Simulation summary

| formula | space group | system | functional | remark | result | experiment |
|---|---|---|---|---|---|---|
| Ti2HfC3 | Immm | - | rMS-RPBEl | - | atomic volume 11 Å^3/atom | - |
| Y₃Ga | P4/mmm | - | r2SCAN meta-GGA | - | heat of formation -0.3 eV per atom | - |
| LaGa₃Al₄ | P4/mmm | - | HSE12 | - | atomic volume 20 Å^3/atom | - |
| Y3TeS2 | P-3m1 | - | r2SCAN+SOC | - | atomic volume 24 Å^3/atom | - |
| YbWF₆ | Fm3̄m | - | r2SCAN+SOC | - | heat of formation -3.1 eV per atom | - |
| TaRu3AlZn | I4/mmm | - | GGA-PBEsol | - | atomic volume 14 Å^3/atom | - |
| CsAuSe | Cmcm | - | BEEF-vdW | - | atomic volume 40 Å^3/atom | volume 35.34 Å³/atom (diffraction) |
| ordered Cd₀.₆Zn₀.₄Te | Imm2 | - | DFT-LDA | - | conduction-band effective mass 0.07 m_e | - |
| Cs₂PdBr₃Cl | Amm2 | - | EV93 | doubtful | directional harmonic mean hole mass ⟨1/m_h*⟩⁻¹ 4.668 m_e | - |
| La4CuIn3 | Pmm2 | -0.5% uniaxial strain along [010] | PET-OMat-S (machine-learned potential) | - | atomic volume 31 Å^3/atom | - |
| Sr4CdHgAs4 | Cm | - | SG4 | - | atomic volume 28 Å^3/atom | - |
| Mo₆RhCu | Pm3̄ | - | MACE-MPA-0 (machine-learned potential) | - | lowest zone-center optical phonon frequency (negative if imaginary) 76.40 cm^-1 | - |